Calculated properties

With optB88-vdW, we obtain for Au substituting for Cu (next to 2 Al, 6 Cu and 4 Ni) in NiCu2Al in P2/m (under +3.6% of biaxial strain in the (010) plane (on the ordered crystal's own axes), 6.25% Au) an electronic density of states near the Fermi level (within about 0.4 eV) of 0.442 states/eV per atom.
With DFT (PBEsol), we obtain for the (1 1 0) surface of tungsten molybdenum nitride WMoN in I41md, #109 (7.5 Å thick layer) an electronic density of states near the Fermi level (within about 0.2 eV) of 0.581 states/eV per atom.
Experiment gives GaAs (F-43m) a volume of 22.59 Å³/atom (diffraction). With DFT (PBEsol), we obtain for wurtzite GaAs in P63mc, #186 a mean atomic volume of 23.0 Å^3/atom.
With HSE06@PBE, we obtain for Lu2GaAlO6 in C2/m a calculated band-gap energy of 5.14 eV.
With DFT (r2SCAN), we obtain for a neutral Va_Si center in lanthanum ruthenium silicide LaRu2Si2 in I4/mmm, #139 (25 atoms per supercell, pure elements as reference) (remark: doubtful: it includes the strain energy of another functional's geometry) a defect formation energy of 4.65 eV.
Calculations on the (0 1 0) surface of Cd3SSeTe in Imm2, #44 (8.8 Å thick layer) with PBE+D3 yield an EA of 4.10 eV.
With PBE+D3(BJ), we obtain for a free-standing 2D crystal of ruthenium palladium aluminum iodide RuPd4AlI2 in I4/mmm, #139 (layer count 2) an average nearest-neighbor distance ⟨d_NN⟩ of 2.709 Å, a vertical height h between the lowest and highest atoms of 18.07 Å and an average interlayer spacing of 10.35 Å.
With PBE+D3(BJ), we obtain for a free-standing 2D crystal of ordered SnS1.25Se0.75 in Pm, #6 (number of layers: 1) a cleavage energy of 0.34 J m⁻².
With PBE+D3(BJ), we obtain for a free-standing 2D crystal of chromium manganese oxide CrMn2O6 in Cmce, #64 (layer count 2) an EA of 7.20 eV.
With PBE+U, we obtain for NiPO3 in C2/m (remark: not the ground state) a largest local magnetic moment (spin contribution) of 1.718 μ_B.
Calculations on a neutral Si_Ge center in Mg2GeSiN4 in Pc, #7 (32 atoms per supercell, pure elements as reference) with DFT (PBE) (remark: doubtful: it includes the strain energy of another functional's geometry) yield a defect formation energy of -2.40 eV.
Calculations on a neutral Va_P center (site 2 of 4) in ordered Al0.75Ga0.25P in Cm, #8 (32 atoms per supercell, pure elements as reference) with DFT (PBE) (remark: doubtful: it includes the strain energy of another functional's geometry) yield a defect formation energy of 3.59 eV.
Calculations on Cd3ZnTe2Se2 in Amm2, #38 with PET-OMAD-S+D3(BJ) (machine-learned potential) yield a v_t (polycrystal) of 1.599 km s⁻¹ and a θ_D from elastic constants of 175.6 K.
Calculations on LaMnFeIr2As12 in P-1 with DFT (PBE) yield an enthalpy of formation of -0.48 eV/atom.
With DFT (LDA), we obtain for Pb4Sn4S4TeSe3 in I4/mmm, #139 (remark: doubtful: the cell and its end members may not have kept one structure) a ΔH_mix relative to PbSnSSe (P4/mmm) and PbSnSTe (P4/mmm) of 0.432 meV per atom.
With DFT (PBE), we obtain for a neutral Va_Ti center (5-fold site) in barium calcium titanium oxide BaCaTi2O6 in P4mm, #99 (30-atom simulation cell) (remark: doubtful: the result may have an error that comes from the set-up or the analysis) an average outward movement of the atoms coordinating the defect site of 0.129 Å.
With DFT (PBEsol), we obtain for the scandium tantalum niobium oxide Sc2TaNbO8 in I-4, #82 (remark: doubtful: it includes the strain energy of another functional's geometry) a ΔH_mix relative to ScTaO4 (I41/a) and ScNbO4 (I41/a) of 0.255 meV per atom.
Calculations on the vanadium tungsten nitride VWN2 in Imm2, #44 with DFT (r2SCAN) yield a mean atomic volume of 9.4 Å^3/atom.
As measured, CeO2 (Fm-3m) has a band gap of 3.19 eV. Calculations on cubic CeO2 with RPBE yield a calculated band-gap energy of 1.80 eV.
With PET-OMAD-S+D3(BJ) (machine-learned potential), we obtain for a free-standing 2D crystal of 2H-SnS2 (number of layers: 1) a cleavage energy of 0.50 J m⁻².
With DFT (PBEsol), we obtain for a neutral Va_Ni center (site 4 of 4) in FePtPd2Ni4 intermetallic in Pmm2, #25 (-0.5% biaxial strain in the (010) plane ({100} in the parent tetragonal cell), 32-atom supercell, referenced to the pure elements) a defect formation energy of 1.57 eV.
With DFT (PBEsol), we obtain for Lu substituting for La in LaBC in I4mm (1 in 8) a ΔE_sub of -0.27 eV.
Calculations on a neutral Va_Hf center (site 4 of 4) in a sheet of Hf6Ta2TeSSe14 (24-atom simulation cell) with DFT (PBEsol) yield an electronic density of states near the Fermi level (within about 0.4 eV) of 0.285 states/eV per atom.
Calculations on TaNbS3Se in P3m1, #156 with DFT (LDA) (remark: doubtful) yield an electronic density of states near the Fermi level (within about 0.4 eV) of 0.660 states/eV per atom.
With DFT (PBEsol), we obtain for the (010) surface of Al2GeSiO7 in Cm (7.8 Å film) a surface energy γ of 1.67 J m⁻².
As measured, InP (F-43m) has a band gap of 1.34 eV (298 K). Calculations on zincblende InP with HSE06@PBE yield a calculated band-gap energy of 1.07 eV.
Calculations on the (11-20) surface of delafossite CuRhO2 in R-3m (7.7 Å film) with DFT (r2SCAN) yield an E_vac − E_VBM of 4.69 eV.
When bulk Ga2O3 (α, corundum, R-3c) is measured, the band gap is 5.1 eV. Calculations on the (0001) surface of α-Ga2O3 in R-3c (4.5 Å film) with revTPSS yield a calculated band-gap energy of 2.39 eV.
With rev-vdW-DF2, we obtain for Ti2OSSe in P-6m2, #187 an a-axis lattice constant of 3.363 Å and a lattice constant c of 15.36 Å.
With PET-OMat-S (machine-learned potential), we obtain for the (10-10) surface of TiNiGa in P-62m (17.4 Å film) a surface energy γ of 2.11 J m⁻².
With PBE+D3(BJ), we obtain for Mo2SSe3 in P3m1 an a-axis lattice constant of 3.244 Å and a lattice constant c of 12.56 Å.
With DFT (PBE), we obtain for a neutral Va_N center (site 2 of 2) in beta-Si3N4 in P63/m, #176 (nitrogen-rich, 28 atoms/cell) (remark: doubtful) a defect formation energy of 5.56 eV.